DFT results

- SrClBr (No. 166), under biaxial strain of +0.5% in the (11-20) plane: HSE06 hybrid DFT computed smallest direct gap 6.178 eV
- Cu2SnTe3 (Imm2), +1.6% biaxial strain in the (001) plane, other dimensions held: r2SCAN meta-GGA density of states within about 0.2 eV of the Fermi level 0.107 states/eV per atom, energy relative to the unstrained cell 4.974 meV/atom, mean in-plane stress, positive in tension 1.664 GPa
- 2H-gallium arsenide, applied [0001]–[11-20] shear of +4.5%: DFT (PBEsol) lowest optical phonon at the zone centre (negative if imaginary) 53.69 cm⁻¹
- L12 Ni3Mn (No. 221), uniaxially strained by +2% along [110]: HSE12s (remark: doubtful: the cell isn't fully relaxed) computed band gap 0.00 eV [experiment: unstrained Ni3Mn (ordered fcc, Pm-3m): band gap = 0 eV (metallic, no gap)]
- NiHfSi (No. 139): DFT-LDA density of states within about 0.2 eV of the Fermi level 0.631 states/eV per atom
- PbThCs2S4 (No. 10): r2SCAN+SOC energy of formation -1.62 eV per atom
- GaAlP2 (P-4m2): r2SCAN meta-GGA lattice constant a 3.864 Å, lattice constant c 5.458 Å, density 3.233 g/cm³, mean distance to the nearest neighbour 2.364 Å, shortest distance from Ga to its first shell of neighbours 2.367 Å, longest distance from Ga to its first shell of neighbours 2.367 Å
- Pb6HgSTe6 (R3m): MACE-MPA-0 (machine-learned potential) energy of formation -0.38 eV per atom
- MgSbO2F (No. 11), uniaxially strained by -2% along [001]: DFT-LDA volume 12.6 Å³ per atom
- SnV (No. 166), constrained to the SiSn lattice: DFT (PBEsol) density of states within about 0.2 eV of the Fermi level 1.378 states/eV per atom, spin polarisation near the Fermi level 21.46 %, largest spin moment on one atom 2.192 μB
- TiS2 (P42/mnm), at 6 GPa: vdW-DF3-opt2 volume 18.2 Å³ per atom [experiment: TiS2 (C2/m) at ambient pressure: volume = 39.12 Å³/atom (diffraction)]
- SnPb2O4 (P1): r2SCAN+rVV10 lattice constant a 5.064 Å, lattice constant b 5.842 Å, lattice constant c 8.378 Å, density 8.053 g/cm³, mean distance to the nearest neighbour 2.104 Å, shortest distance from Pb to its first shell of neighbours 2.156 Å
- Cd2Zn (No. 225): HSE06 hybrid DFT volume 22.2 Å³ per atom
- GaCdAsSe (No. 160): HSE06 hybrid DFT volume 25.7 Å³ per atom
- HfZrCB (P4/mmm): r2SCAN meta-GGA (remark: without LO-TO splitting) top optical phonon 586 cm⁻¹
- Zr2As (No. 139), constrained to the Ti2As lattice: HSE06 hybrid DFT (remark: without LO-TO splitting) top optical phonon 342 cm⁻¹
- InTi3 (No. 139): vdW-DF3-opt1 computed band gap 0.00 eV
- MgSc2Pd3 (P4/mmm): DFT (PBEsol) bulk modulus 115 GPa
- Pt2TiS3Se3 (No. 8), under biaxial strain of -0.75% in the (001) plane: rVV10 (remark: without LO-TO splitting) top optical phonon 381 cm⁻¹
- Sn2GeSi9 (P3m1), +2.4% uniaxial strain along [0001], other dimensions held: r2SCAN meta-GGA (remark: without LO-TO splitting) top optical phonon 465 cm⁻¹
- RuV2Ti (No. 216): AM05 energy of formation -0.28 eV per atom
- K2Ca2IBr5 (P1): PET-OMat-S (machine-learned potential) bulk modulus 15 GPa
- ThCdNAs (R-3m), -1.5% uniaxial strain along [11-20]: r2SCAN meta-GGA volume 20.8 Å³ per atom
- Pt3S5O (No. 146): DFT-LDA hole mass (harmonic mean over directions) 0.840 m_e